{"compound": "PbLi2GeS4", "space_group": "#121", "method": "Meep, on r2SCAN+rVV10 with the gap of HSE06", "wire-grid polarizer extinction ratio at 193 nm [dB]": 37.3, "pass-axis transmittance of the wire grid at 193 nm [%]": 26}
{"compound": "UCr2O6", "space_group": "#162", "method": "hybrid DFT (HSE06)", "cutoff MFP giving half of the total lattice thermal conductivity at 300 K by the BTE with the HSE06 hybrid functional [nm]": 79.5, "fractional four-phonon scattering rate Γ_4/Γ_tot of heat-carrying phonons at 300 K from the HSE06 Boltzmann transport equation (BTE) [%]": 2.0}
{"compound": "karrooite (magnesium dititanate)", "space_group": "#63", "method": "r2SCAN+rVV10", "volume [Å3/atom]": 11.3, "measured": "volume 11.37 Å³/atom (diffraction)"}
{"compound": "MoLaGe3", "space_group": "#194", "method": "linear response in r2SCAN", "total EPC strength": 1.25}